Calculated properties

formula; symmetry; method; bulk elastic modulus [GPa]; observed
PdCrO2; R-3m; B3LYP, Reuss's bound, as under hydrostatic pressure; 168; -
rocksalt LiH; -; RPBE; 34; bulk modulus = 32.35 GPa (from measured elastic constants)
cubic AuIn2; Fm-3m; PET-MAD, Reuss's bound at 300 K, on a structure that the potential relaxed and DFT didn't; 57; -
C15 NbCr2; Fd-3m; r²SCAN; 243; bulk modulus = 229.4 GPa (experiment quoted from Chu et al. 1995)